Simulation summary

rev-vdW-DF2 gives a sheet of SnSb2Te4 (space group R-3m) (1 layer) an electron affinity of 4.45 eV.
LDA gives a 2D form of beta-indium monoselenide (space group P6₃/mmc) (1 layer) an electron affinity of 4.52 eV. Measurements on InSe (layered, R3m) find an electron affinity of 4.45 eV (few layers).